DFT results

MgHfF6 [Fm-3m]; hybrid DFT (HSE06); calculated smallest valence-to-conduction band separation at the same k-point 9.71 eV; ρ_calc 4.14 g/cm^3; ΔE vs. competing phases -54 meV atom⁻¹
lead palladium oxide (PbPdO2) [Imma]; hybrid DFT (HSE06); calculated smallest valence-to-conduction band separation at the same k-point 1.70 eV; ρ_calc 9.43 g/cm^3; ΔE vs. competing phases 8 meV atom⁻¹
Si2NH7 [P2_1]; hybrid DFT (HSE06); calculated smallest valence-to-conduction band separation at the same k-point 5.89 eV
elemental silicon (Si) [P4_2/ncm]; hybrid DFT (HSE06); calculated smallest valence-to-conduction band separation at the same k-point 2.28 eV; vs expt.: Si (phase not stated): smallest direct gap = 3.4 eV (4 K)
PbNaKCl6 [P2_1]; r²SCAN+rVV10; calculated smallest valence-to-conduction band separation at the same k-point 2.06 eV
layered perovskite dipotassium tetrafluorozincate; hybrid DFT (HSE06); calculated smallest valence-to-conduction band separation at the same k-point 8.23 eV
In4Sn3O12 [P-1]; DFT (r2SCAN); calculated smallest valence-to-conduction band separation at the same k-point 1.86 eV; vs expt.: In4Sn3O12 (R-3): optical gap = 3.5 eV (rough estimate from transmission spectrum, degenerate n-type sputtered film, optical transmission)
sodium lutetium tetrafluoride (NaLuF4) [P3]; hybrid DFT (HSE06); calculated smallest valence-to-conduction band separation at the same k-point 9.80 eV
KMg4P3 [R-3m]; HSEsol; calculated smallest valence-to-conduction band separation at the same k-point 2.14 eV; ρ_calc 2.09 g/cm^3; ΔE vs. competing phases 26 meV atom⁻¹
KNaSe [Pnma]; hybrid DFT (HSE06); calculated smallest valence-to-conduction band separation at the same k-point 3.11 eV
magnesium tetraboride (MgB4) [Pnma]; DFT (r2SCAN); calculated smallest valence-to-conduction band separation at the same k-point 0.87 eV
Na4OBr2 [I4/mmm]; hybrid DFT (HSE06); calculated smallest valence-to-conduction band separation at the same k-point 3.46 eV
Ca2Ru2O7 [Fd-3m]; DFT (r2SCAN); calculated smallest valence-to-conduction band separation at the same k-point 0.16 eV
AuBF4 [Ccc2]; hybrid DFT (HSE06); calculated smallest valence-to-conduction band separation at the same k-point 2.59 eV
AgHgSBr [Pmma]; HSE06+D3; calculated smallest valence-to-conduction band separation at the same k-point 2.72 eV; ρ_calc 6.74 g/cm^3; vs expt.: AgHgSBr (orthorhombic): density = 6.59 g/cm³ (X-ray density)
ZrCuKSe3 [Cmcm]; hybrid DFT (HSE06); calculated smallest valence-to-conduction band separation at the same k-point 1.02 eV; ρ_calc 4.84 g/cm^3; vs expt.: band gap = 0.9 eV (powder, diffuse reflectance)
Tl4TeO5 [P2_1]; hybrid DFT (HSE06); calculated smallest valence-to-conduction band separation at the same k-point 2.74 eV
dialuminum tritelluride (Al2Te3) [Cc]; hybrid DFT (HSE06); calculated smallest valence-to-conduction band separation at the same k-point 2.25 eV; calculated band-gap energy (incl. SOC) 1.98 eV; vs expt.: Al2Te3 (phase not stated): band gap = 2.5 eV; Al2Te3 (wurtzite, P63mc): optical gap = 2.2 eV (300 K)
tetragonal potassium trifluorochromate(II); hybrid DFT (HSE06); calculated smallest valence-to-conduction band separation at the same k-point 3.54 eV
Al2AgLiS4 [Pc]; hybrid DFT (HSE06); calculated smallest valence-to-conduction band separation at the same k-point 4.26 eV
BiBaF6 [P1]; hybrid DFT (HSE06); calculated smallest valence-to-conduction band separation at the same k-point 2.78 eV
normal spinel magnesium indate; hybrid DFT (HSE06); calculated smallest valence-to-conduction band separation at the same k-point 3.54 eV
GaOHF2 [C2/c]; hybrid DFT (HSE06); calculated smallest valence-to-conduction band separation at the same k-point 5.93 eV
NiMnFeF6 [Cm]; r²SCAN+U; calculated smallest valence-to-conduction band separation at the same k-point 3.22 eV